According to r2SCAN, Ag₂Lu₂CaS₅ in Cm has a net magnetic moment μ of 0.00 μ_B/atom. According to HSE06, Cd₇Cs₂Te₈ in C222 has a computed E_gap of 1.34 eV. At the r2SCAN+rVV10 level, Sc₃Cu₂CsTe₆ in C2/m shows a net magnetic moment μ of 0.00 μ_B/atom. According to r2SCAN, Ni₄MnTh in P6̄m2 has a maximum local magnetic moment of 3.40 Bohr magnetons, a spontaneous magnetization of 0.61 T, a magnitude of the spin polarisation P at the Fermi energy of 46 % and an energetic preference for ferromagnetism over the lowest-lying alternative ordering of 82.3 meV per magnetic atom. At the r2SCAN level, Rh₄ZrY₃ in P4/mmm shows a compression modulus of 127 GPa. In experiments on CdBiO2I (alloy, I4/mmm), the band gap is 2.52 eV (nanostructure, optical absorption edge). At the r2SCAN+rVV10 level, CdBiO₂I in Cc shows a computed E_gap of 2.44 eV. At the r2SCAN+U (U by linear response) level, scandium(III) telluride in Fddd (element: Sc) shows an electronic band gap from r²SCAN with its own on-site U and no intersite V of 1.24 eV. At the r2SCAN level, Fe₂CeCP in Cmcm shows a net magnetic moment μ of 0.00 μ_B/atom. According to the Bethe-Salpeter equation (on r2SCAN's bands), Ti₂GeO₆ in C2 has a S1 exciton binding energy (BSE) of 2.115 eV, an energy of the first bright exciton relative to the lowest singlet exciton of 41 meV, a first bright exciton's total oscillator strength of 1.96 per nm³, a lowest bright exciton oscillator strength for optimally polarised light of 5.9 per nm³ and a ΔEST of 145.5 meV. According to r2SCAN+rVV10, MgCs₂GeF₆ in Fm3̄m has a density ρ of 4.93 g/cm^3, an energy relative to competing phases of 138 meV per atom and an atomisation energy per atom of 4.29 eV per atom. According to HSE06, OsLaSr₂O₆ in P2₁/c has an Eg (HSE06) of 2.35 eV. According to r2SCAN+rVV10, KNiVF5 in C2/m has a maximum local magnetic moment of 2.16 Bohr magnetons, a spontaneous magnetization of 0.00 T and an energetic preference for ferromagnetism over the lowest-lying alternative ordering of -31 meV per magnetic atom. In the lab, PdS2 (Pbca) shows a density of 4.71 g/cm³ (orthorhombic). According to r2SCAN+rVV10, orthorhombic palladium disulfide in Pbca has a density ρ of 4.95 g/cm^3, an energy relative to competing phases of -30 meV per atom and an atomisation energy per atom of 3.88 eV per atom. At the rev-vdW-DF2 level, SnPtBr₆ in P1 shows a V/N of 31.1 A^3/atom. At the r2SCANh level, InCsO₂ in R3̄m shows a net magnetic moment μ of 0.00 μ_B/atom. According to PBE, Al₇Ag₂Ca₃ in R3̄m has a formation energy per atom of -0.32 eV per atom. At the r2SCAN+rVV10 level, V₂F₅ in C2/c shows a net magnetic moment μ of 0.71 μ_B/atom. At the r2SCAN+U level, NbFeLaNaO₆ in P2₁ shows a formation energy per atom of -2.84 eV per atom. At the r2SCAN level, Ni₁₂Mg₂P₇ in P6̄ shows a net magnetic moment μ of 0.00 μ_B/atom. According to r2SCAN+U, V₂MnF₆ in P4₂/mnm has a V/N of 12.7 A^3/atom. According to rev-vdW-DF2, SnCuF₃ in R3m has a V/N of 14.7 A^3/atom. At the r2SCAN+rVV10 level, CuAc₂CsSe₄ in P2₁/m shows a formation energy per atom of -1.74 eV per atom. At the PBE level, AgNaRb₂Te₂ in P4̄m2 shows a net magnetic moment μ of 0.00 μ_B/atom. According to r2SCAN, Zn₃Fe in P6₃/mmc has a density ρ of 7.93 g/cm^3, an energy relative to competing phases of 52 meV per atom, an atomisation energy per atom of 2.24 eV per atom and a DOS(EF) of 0.34 per eV per atom. Experiment gives ClF3 (solid, Pnma) a density of 2.53 g/cm³ (153 K). According to r2SCAN+rVV10, chlorine trifluoride in Imm2 has a density ρ of 2.43 g/cm^3, an energy relative to competing phases of 45 meV per atom and an atomisation energy per atom of 1.68 eV per atom. At the PBE level, MnP-type PdSi in Pnma shows a compression modulus of 151 GPa. As measured, CuInSnSe4 (tetragonal) has a band gap of 0.71 eV. According to HSEsol, CuInSnSe4 in I-4 has a computed E_gap of 1.31 eV. At the PBE level, NiCo₅Ce₃ in Imma shows a computed E_gap of 0.00 eV. At the r2SCAN+U fit to orders level, CoRa₂F₆ in I4/mmm shows a spin-wave bandwidth from exchange constants fitted to magnetic orderings of 21 meV, a Curie-Weiss temperature from energy mapping of -126 K, a magnon velocity from energy mapping of 9.5 km s⁻¹ and a molecular-field Néel point (fit to ordered spin states) of 123 K. At the r2SCAN+rVV10 level, cobalt monochloride in Fm3̄m shows a net magnetic moment μ of 0.00 μ_B/atom. At the r2SCAN+D4 level, nitrogen pentachloride in R3m shows a density ρ of 2.06 g/cm^3. At the HSE06 level, Sm3Fe4ThO12 in Pm (remark: 4f moments left out) shows a net magnetic moment μ of 0.03 μ_B/atom.